HfNbTi$_{2}$C$_{4}$ in P$\bar{1}$ by LDA -> calculated electronic band gap 0.00 eV
InGa$_{3}$Al$_{2}$N$_{6}$ in C2 by PBEsol -> calculated electronic band gap 1.81 eV
ZrPd$_{4}$Zn$_{5}$ in P4/mmm, (1 1 0)-oriented surface, d$_{slab}$ = 6.5 Å by HSE12s -> calculated electronic band gap 0.00 eV
ordered Ta$_{1.5}$Nb$_{1.5}$In in I4mm by PBEsol -> calculated electronic band gap 0.00 eV
BaFeRhAs2 in I-4m2, (100) surface, 7.9 Å film by PBEsol (remark: doubtful) -> calculated electronic band gap 0.00 eV
TiIr, (010)-cut slab, film thickness ca. 8 Å, Miller indices {110} in the underlying tetragonal lattice, Pt substitution at the outermost Ir positions by HSE06 -> calculated electronic band gap 0.00 eV
SrIn$_{5}$ in P6/mmm, (10$\bar{1}$0)-oriented surface, d$_{slab}$ = 9.0 Å by HSE06 -> calculated electronic band gap 0.00 eV
BaZnSn$_{2}$ in Cmcm, (0 0 1)-oriented surface, d$_{slab}$ = 7.1 Å by HSE06 -> calculated electronic band gap 0.00 eV
Y$_{3}$PtZn$_{3}$Si$_{2}$ in P$\bar{6}$2m, (10$\bar{1}$0)-oriented surface, d$_{slab}$ = 11.7 Å by HSE06 -> calculated electronic band gap 0.00 eV
ZrPt7Si2 in I4/mmm, (100) surface, 7.9 Å film by HSE06 -> calculated electronic band gap 0.00 eV
KLaS2 in R-3m, (11-20) surface, 4.2 Å film by HSE06 -> calculated electronic band gap 3.83 eV; vs experiment: KLaS2 (R-3m): band gap 3.82 eV (doped, band edge in photoluminescence excitation)
NbPtSi in Pnma, (0 0 1)-oriented surface, d$_{slab}$ = 7.4 Å by HSE06 -> calculated electronic band gap 0.00 eV
PdZn$_{3}$ in I4/mmm, (1 0 0)-oriented surface, d$_{slab}$ = 7.4 Å by HSE06 -> calculated electronic band gap 0.00 eV
CuInSn in F-43m, (110) surface, 4.5 Å film by GAM -> calculated electronic band gap 0.00 eV
Cd$_{2}$SnS$_{4}$ in I$\bar{4}$2m by r2SCANh -> calculated electronic band gap 2.73 eV
Sr$_{2}$Ag$_{2}$In in P4/mbm, (1 0 1)-oriented surface, d$_{slab}$ = 9.4 Å by HSE06 -> calculated electronic band gap 0.00 eV
MnIr$_{2}$Al$_{4}$, (0001)-cut slab, roughly 13 angstroms thick, using the ordered phase's crystallographic axes, outermost aluminum atoms replaced by indium by r2SCAN+SOC -> calculated electronic band gap 0.00 eV
ScZrZn$_{2}$ in P4/mmm, (1 1 0)-oriented surface, d$_{slab}$ = 4.6 Å by HSEsol+SOC -> calculated electronic band gap 0.00 eV
Sr2Ca2Zn3 in R-3m, (0001) surface, 8.8 Å film by HSE06 -> calculated electronic band gap 0.00 eV
Y$_{5}$CuGa$_{4}$ in P4/mmm, (1 1 0)-oriented surface, d$_{slab}$ = 9.8 Å by r²SCAN -> calculated electronic band gap 0.00 eV
Sc$_{5}$Ag$_{4}$Zn in P4/mmm, (1 0 1)-oriented surface, d$_{slab}$ = 9.9 Å by HSE06 -> calculated electronic band gap 0.00 eV
MnRuSe2 in P-4m2 by HSE06+D3(BJ) (remark: doubtful) -> calculated electronic band gap 0.00 eV
TaPt$_{8}$ in I4/mmm by r²SCAN -> calculated electronic band gap 0.00 eV
ordered Ta$_{0.25}$Nb$_{1.75}$N$_{3}$ in Pm by HISS -> calculated electronic band gap 0.00 eV